Computed values

InCu₃ (P-6m2, No. 187); DFT (r2SCAN) (remark: doubtful); density of states within about 0.2 eV of the Fermi energy 0.250 states/eV per atom
SnSi4Ge2C (Pm); DFT (r2SCAN); mean atomic volume 19.5 A^3/atom
ZrSnSSe3 (Cm); PET-OMat-S+D3(BJ) (machine-learned potential); softest optical mode frequency at q = 0 (negative if unstable) 25.12 cm^-1
Hf₂SSe₃ (Pm, No. 6); r2SCAN+D3(BJ); mean atomic volume 24.6 A^3/atom
TaAu3 (P4/mmm); BEEF-vdW; density of states within about 0.2 eV of the Fermi energy 0.592 states/eV per atom; Fermi velocity averaged over the Fermi surface 5.911 10⁵ m/s
Mo₂Al (I4/mmm, No. 139); DFT (r2SCAN); formation energy from the elements -0.17 eV atom⁻¹
ScAgTiS4 (Imma); DFT (PBEsol); softest optical mode frequency at q = 0 (negative if unstable) 52.50 cm^-1
Ga2Al3S8 (C2/m); DFT (PBEsol); density of states within about 0.4 eV of the Fermi energy 0.269 states/eV per atom; G_H 38.22 GPa; VRH Young's modulus 98.95 GPa; Poisson's ratio ν_H in the Hill approximation 0.294; polycrystalline longitudinal sound velocity 6.283 km s⁻¹; polycrystalline shear wave velocity 3.391 km s⁻¹
Ti₃S₃Se₂Te (R3, No. 146), +1.2% uniaxial strain parallel to [0001]; HSE06+D3(BJ); theoretical band-gap energy 0.00 eV
Y4As3Sb (Cmmm); DFT (LDA); mean atomic volume 24.3 A^3/atom
OsSbS (P21/c); DFT (r2SCAN) (remark: without LO-TO splitting); highest-frequency Γ mode without LO–TO splitting 432 cm^-1
Na4HCl2Br (P2/m); DFT (PBEsol); polycrystalline shear wave velocity 2.388 km s⁻¹; Debye temperature from elastic wave velocities 283.4 K
TiRuGa (Imma, No. 74); DFT (PBEsol); bulk modulus B 181 GPa
Li4HfPtO6 (C2); r2SCAN+D3(BJ)-ATM; formation energy from the elements -2.27 eV atom⁻¹
H2CdO2 (Cm); revPBE0; theoretical band-gap energy 4.29 eV; vs observed: H2CdO2 (P-3m1): band gap 4.45 eV (nanostructure, 40 nm, optical absorption)
Ir₃In₂Al (P4/mmm, No. 123), +2.4% (001) biaxial strain; DFT (r2SCAN); mean atomic volume 16.0 A^3/atom
LiAgSc2Te4 (I-4); PET-OMAD-S (machine-learned potential) (remark: without LO-TO splitting); highest-frequency Γ mode without LO–TO splitting 298 cm^-1
ZrIr₂SSe₅ (Cm, No. 8), at a pressure of 3 GPa; r2SCAN+rVV10; softest optical mode frequency at q = 0 (negative if unstable) 73.70 cm^-1
InGa₂Al₂P₅ (I-4m2, No. 119), cell parameters taken from InGa₂Al₂As₅; DFT (PBEsol); softest optical mode frequency at q = 0 (negative if unstable) 68.23 cm^-1
cubic TiS₂, -2.25% biaxial (110) strain at constant perpendicular cell length; DFT (r2SCAN); softest optical mode frequency at q = 0 (negative if unstable) 39.57 cm^-1
BaIr₂Sb₂ (I4/mmm, No. 139); DFT (PBEsol); mean atomic volume 24.1 A^3/atom
CaY4 (I4/m); DFT (PBEsol); elastic tensor component C33 52.45 GPa; elastic tensor component C44 28.91 GPa; intraband plasma frequency ω_p (isotropic average) 3.245 eV; intraband plasma frequency ω_p (E ∥ ab) 2.962 eV; c-axis Drude plasma frequency 3.748 eV; (ρλ)_avg over directions 13.31 10⁻¹⁶ Ω m²
CaGeO₃ perovskite (Pnma, No. 62), -2.25% biaxial (100) strain at constant perpendicular cell length; hybrid DFT (HSE06); theoretical smallest direct gap 4.659 eV
Zr2AgAuZn2 (P-6m2); hybrid DFT (HSE06); mean atomic volume 17.8 A^3/atom
BaTiO3 (P21/m); DFT (PBEsol) (remark: without LO-TO splitting); highest-frequency Γ mode without LO–TO splitting 812 cm^-1; vs observed: BaTiO3 (P4mm): highest zone-centre phonon 519 cm⁻¹ (polycrystal, Raman)
VAl₂F₄ (I4/mmm, No. 139), cell parameters taken from VTl₂F₄; DFT (LDA); theoretical band-gap energy 0.00 eV
HfCo₂B₂ (I4/mmm, No. 139); hybrid DFT (HSE06); softest optical mode frequency at q = 0 (negative if unstable) 176.5 cm^-1
TaNbMo (I4/mmm, No. 139); DFT (r2SCAN); density 11.96 g/cm3; mean nearest-neighbour distance 2.798 Å; cell length a 4.573 Å; c-axis length 19.64 Å; average bond length from Mo to its 8 closest atoms 2.784 Å; average bond length from Nb to its 8 closest atoms 2.820 Å
CdNbNi₂ (P4/mmm, No. 123); DFT (r2SCAN); mean atomic volume 14.4 A^3/atom
SrCu₃O₄ (P4/mmm, No. 123); PBEsol+DMFT; maximum dynamically screened moment of a d shell in the paramagnetic state 0.813 μB; largest instantaneous d-shell magnetic moment 0.930 μB
Ti₃Cu (I4/mmm, No. 139); DFT (r2SCAN); cell length a 3.844 Å; c-axis length 8.391 Å; density 5.548 g/cm3; mean nearest-neighbour distance 2.718 Å
Zr₃Ti₃MgSe₂ (P-62m, No. 189); rev-vdW-DF2; mean atomic volume 18.3 A^3/atom